DFT results

With HSE06@PBE, we obtain for LiTaO3 [Cmcm] a theoretical widest gap near the Fermi level of 5.588 eV and a theoretical gap between filled and empty levels of 5.588 eV. Experimentally, LiTaO3 (R3c) has a band gap of 4.53 eV (powder, diffuse reflectance).
Calculations on Mo on the Ga site in delafossite copper gallium oxide [R-3m, rhombohedral] (25% Mo doping) with GW (G0W0 from r²SCAN) yield a theoretical widest gap near the Fermi level of 1.858 eV and a theoretical gap between filled and empty levels of 1.858 eV. Experimentally, undoped CuGaO2 (R-3m) has a band gap of 2.55 eV (powder, optical absorption).